First-principles data

formula, symmetry, case, functional, remark, result, experimental value
orthorhombic IrCuAl2, "Pmmm, orthorhombic", -3% biaxial strain in the (100) plane, optB88-vdW, -, density of states within about 0.4 eV of the Fermi level 0.327 states/eV per atom, -
orthorhombic GeS, "Pnma, orthorhombic", "two-dimensional structure, 4L", HSE06@PBE, -, calculated band gap 1.89 eV, "GeS (Pnma): band gap 1.6 eV (nanostructure, 60 layers, absorption edge)"
orthorhombic ordered Ba1.5Sr0.5Bi, "Immm, orthorhombic", -, PBEsol, -, density of states within about 0.2 eV of the Fermi level 0.442 states/eV per atom; shear modulus (Hill average) 15.20 GPa; Young's modulus (Hill average) 38.66 GPa, -
rutile GeO2, -, "(1 0 0) facet, film thickness 4.4 Å", PBEsol+D3(BJ), -, electron affinity 5.75 eV, -
hexagonal TaSiC2, "P6_3mc, hexagonal", "In-on-Si substitution, on 1 of 8 sublattice sites", PET-MAD-S 1.6 (machine-learned potential), -, substitution energy 1.89 eV, -
orthorhombic ordered W0.75Mo0.25Si2, "Pmmm, orthorhombic", "Ge-on-Si substitution (next to 5 Si and 5 W), on 1 of 16 sublattice sites", rev-vdW-DF2, -, density of states within about 0.4 eV of the Fermi level 0.149 states/eV per atom, -
W2MoS3Se3, Cm, -, r2SCAN+D3(BJ), -, hole mass (harmonic mean over directions) 0.767 m_e, -
1T-Li2MnO2, -, "(0001) facet, film thickness 10.5 Å", PBEsol+U, doubtful: it includes the strain energy of another functional's geometry, surface energy 0.59 J/m2, -
monoclinic Y2Al3As2, "C2/m, monoclinic", "(0 0 1) facet, film thickness 7.0 Å", PBEsol, -, mean distance to the nearest neighbour 2.745 Å; distance between the film's outermost nuclei 5.051 Å; shortest distance between two atoms 2.611 Å, -
zinc-blende Si0.5Ge0.5, "F-43m, cubic", "(1 1 0) facet, H-passivated thin film, t = 7.9 Å", HSEsol, -, electron affinity 3.19 eV, -
hexagonal VSi2, -, -, PBEsol, -, volume 12.5 Å³/atom, volume 12.82 Å³/atom (diffraction)
GaPO4, I-4, "(100) surface, 7.5 Å film", HSE06@PBE, -, electron affinity 4.97 eV, -
hcp Ni, "P6_3/mmc, hexagonal", "(10-10) facet, film thickness 4.2 Å", r2SCAN+rVV10, -, net magnetic moment 0.82 μB/atom, -
tetragonal LaRh2B2C, "I4/mmm, tetragonal", "Lu-on-La substitution, on 1 of 5 sublattice sites", PBE, -, density of states within about 0.4 eV of the Fermi level 0.360 states/eV per atom, -
FeB-type TiSi, Pnma, "(001) surface, 5.0 Å film", PBE, -, mean distance to the nearest neighbour 2.472 Å; distance between the film's outermost nuclei 4.344 Å; shortest distance between two atoms 2.386 Å, -
hexagonal ordered NbW0.5Mo0.5S4, "P-6m2, hexagonal", "Sb-on-S substitution (site 1 of 4), on 1 of 24 sublattice sites", rev-vdW-DF2, -, lattice constant a 3.226 Å; lattice constant c 25.02 Å; mean distance from the doped site to its 3 nearest neighbours 2.967 Å; change in volume per atom 1.395 %, -
tetragonal ordered Al0.5In0.5P, "P-4m2, tetragonal", -, WC, -, elastic Debye temperature 374.3 K, -
ordered BiSbSe1.5Te1.5, -, "neutral Se on the Sb site (3-fold site) in a sheet, 20-site supercell, all Δμ = 0 relative to the elemental phases", WC, doubtful: it includes the strain energy of another functional's geometry, formation energy 1.24 eV, -
Ge3SSeTe, Cm, "(010) surface, 4.0 Å film", PW91, -, surface energy 0.16 J/m2, -
orthorhombic NaSi2N3, "Cmc2_1, orthorhombic", -, HSE06@PBE, -, calculated smallest direct gap 5.787 eV, -
w-BN, "P6_3mc, hexagonal", "(10-10) facet, film thickness 6.6 Å", r2SCAN, -, calculated band gap 4.83 eV, "bulk BN (hexagonal, P63/mmc): band gap 6.5 eV (approximate)"
Nb3Au2, I4/mmm, -, PBEsol, -, formation energy -0.19 eV/atom, -
tetragonal Ca4ZnO5, "I4/m, tetragonal", "(1 1 0) facet, film thickness 5.3 Å", PBE, -, ionization energy 3.20 eV, -
cubic Al3Ag, "Pm-3m, cubic", "(1 1 1) facet, film thickness 4.7 Å", RPBE, doubtful, density of states within about 0.2 eV of the Fermi level 0.677 states/eV per atom, -
orthorhombic CsCNO, "Pnma, orthorhombic", "(1 0 0) facet, film thickness 11.7 Å", SCAN, -, electron affinity 1.16 eV, -
orthorhombic Al2Cu, "Pmmm, orthorhombic", "neutral Al vacancy (next to 8 Al and 4 Cu), supercell size: 36 atoms", r2SCAN+D4, -, density of states within about 0.4 eV of the Fermi level 0.319 states/eV per atom, -
cubic Mg2CeLa, "Fm-3m, cubic", "(1 1 0) facet, film thickness 5.4 Å", LDA, -, density of states within about 0.2 eV of the Fermi level 3.455 states/eV per atom; spin polarisation near the Fermi level 52.23 %; largest spin moment on one atom 0.603 μB, -
rock-salt EuO, -, "(1 1 0) facet, film thickness 5.3 Å", PBEsol, -, calculated band gap 0.00 eV, "bulk EuO (Fm-3m): optical gap 1.17 eV (single crystal, just above the Curie temperature, 4f to 5d t2g edge, optical absorption edge)"
tetragonal Zr2PdZn, "P4/mmm, tetragonal", "(1 1 0) facet, film thickness 7.1 Å", PBEsol, -, surface energy 1.80 J/m2, -
diamond cubic Si, -, -, revPBE, -, longitudinal speed of sound in a polycrystal 8.673 km/s; transverse speed of sound in a polycrystal 5.263 km/s; elastic Debye temperature 630.9 K, "longitudinal speed of sound 8.43 km/s (approximate), transverse speed of sound 5.35 km/s (298 K, isotropic average from elastic moduli), Debye temperature 640 K (bulk value)"
W2S3Se, Cm, "sheet, 2 layers", HSE06@PBE, -, calculated band gap 1.87 eV, -
CsCl, Pm-3m, "(110) surface, 14.0 Å film", PBE, -, ionization energy 5.44 eV, CsCl (Pm-3m): ionisation energy 7.71 eV (photoelectric threshold)